LiBaBi (P6_3/mmc) by PET-OMAD-S (machine-learned potential) => formation energy per atom -0.87 eV per atom
half-Heusler yttrium platinum antimonide by PBEsol => mean atomic volume 23.2 Å³ per atom; vs observed: volume = 23.05 Å³/atom (diffraction)
Ti2ZrC3 (I4/mmm), using the Ti2VC3 cell parameters by LDA (VWN) => average DOS within approximately ±0.2 eV of the Fermi level 0.128 states/eV per atom
A15 V3Ir by PBEsol => average DOS within approximately ±0.2 eV of the Fermi level 0.718 states/eV per atom, shear modulus (VRH average) 132.0 GPa, Hill Young's modulus E_H 338.8 GPa, single-crystal elastic constant C11 486.5 GPa, single-crystal elastic constant C12 148.1 GPa, single-crystal elastic constant C44 111.7 GPa
Hf3ZrN4 (Pm-3m), using the Hf3TiN4 cell parameters by PBE => average DOS within approximately ±0.2 eV of the Fermi level 0.288 states/eV per atom
Nb2CN (P4/mmm) by r2SCAN => average DOS within approximately ±0.2 eV of the Fermi level 0.412 states/eV per atom, average v_F 8.462 10⁵ m/s
CsCl-type rhodium aluminide by r2SCAN => electron-phonon coupling constant λ 0.116, electron mean free path λ (300 K) 59.78 nm
CaYGeH (P-6m2) by LDA => mean atomic volume 20.8 Å³ per atom
AlBAs2 (R3m) by PBEsol => mean atomic volume 18.2 Å³ per atom
rocksalt cesium hydride by HSE06 => calculated E_gap 2.80 eV; vs observed: band gap = 4.4 eV (at zero pressure)
wurtzite InN (P63mc) by PBEsol on HSE06 bands with spin–orbit coupling => directionally averaged electron mobility at 300 K 4976 cm2/V·s, electron mobility in the ab plane at 300 K 5240 cm2/V·s, mobility of electrons parallel to the c axis at T = 300 K 4446 cm2/V·s, μ_p at 300 K (isotropic average) 51.09 cm2/V·s, in-plane (ab) hole mobility at 300 K 56.30 cm2/V·s, μ_h,c (300 K) 40.68 cm2/V·s; vs observed: electron mobility = 3200 cm²/(V s) (wurtzite, 298 K, low doping), electron mobility = 3200 cm²/(V s) (wurtzite), electron mobility = 3100 cm²/(V s) (300 K), hole mobility = 30 cm²/(V s) (wurtzite, 300 K)
Pb2CdTe3 (P-3m1) by PBEsol => formation energy per atom -0.33 eV per atom